When Al<sub>3</sub>PAs<sub>2</sub> (I-4m2, #119) (-2.25% [100] uniaxial strain, lateral dimensions fixed) is calculated with PBE, the calculated band-gap energy is 1.3 eV.
We ran mBJ on MgZr<sub>2</sub>O<sub>5</sub> (Cmcm, #63) (under 5 GPa) and found that its calculated band-gap energy is 5.4 eV.
We ran PBEsol on a two-dimensional crystal of CdPb<sub>5</sub>O<sub>6</sub> (uniaxial strain of -0.5% in the sheet plane, transverse to the shortest primitive vector) and found that its calculated band-gap energy is 2.3 eV.
When MgZnAl4O8 (F-43m) (+0.75% biaxial strain in the (001) plane) is calculated with WC, the calculated band-gap energy is 4.2 eV.
When Pb2SnTiO6 (Fm-3m) (-2.25% biaxial strain in the (001) plane, other dimensions held) is calculated with r2SCAN0, the calculated band-gap energy is 5.3 eV.
We ran LDA on Pt2Mo-type VNi<sub>2</sub> (Immm, #71) (uniaxial strain ε = +1.5% along [100]) and found that its calculated band-gap energy is 0.0 eV.
We ran HSE03 on wurtzite MgTe (P63mc) (-1% biaxial strain in the (11-20) plane) and found that its calculated band-gap energy is 3.1 eV. Measurements on unstrained MgTe (β, wurtzite, P63mc) find a band gap of 3.49 eV (direct).
When GeZrO<sub>4</sub> (Cmmm, #65) is calculated with PBEsol0, the calculated band-gap energy is 3.8 eV.
When MgZn<sub>3</sub>S<sub>4</sub> (Pm, #6) (uniaxial strain ε = -2.4% along [010]) is calculated with HSE06@PBE, the calculated band-gap energy is 3.5 eV. As measured, Zn0.75Mg0.25S (alloy, P63mc) has a band gap of 3.95 eV (film, 300 K, optical transmission).
We ran HSE06 on Mg<sub>4</sub>TiSnO<sub>8</sub> (P2/m, #10) and found that its calculated band-gap energy is 4.5 eV.
We ran r2SCAN on InBN<sub>2</sub> (Cm, #8) and found that its calculated band-gap energy is 1.2 eV.
When baddeleyite-type hafnium dioxide (under biaxial strain of +3% in the (001) plane) is calculated with GW (G0W0@PBE), the calculated band-gap energy is 5.5 eV. As measured, unstrained HfO2 (P21/c) has a band gap of 5.9 eV.
When AlLaFe<sub>2</sub>O<sub>6</sub> (R3, #146) is calculated with mBJ, the calculated band-gap energy is 2.2 eV.
We ran r2SCAN on rock-salt TiN (Fm-3m) (+3% biaxial strain in the (110) plane) and found that its calculated band-gap energy is 0.0 eV. When unstrained TiN (rock-salt (B1), Fm-3m) is measured, the band gap is 0 eV (a metal, no gap).
When zinc monoselenide (ZnSe) (P4/nmm, #129) is calculated with HSE06, the calculated band-gap energy is 2.8 eV. In the lab, ZnSe (F-43m) shows a band gap of 2.67 eV (300 K, direct).
We ran mBJ on chalcopyrite magnesium silicon arsenide and found that its calculated band-gap energy is 1.9 eV. In experiments on it, the optical gap is 1.83 eV (at an unstated temperature).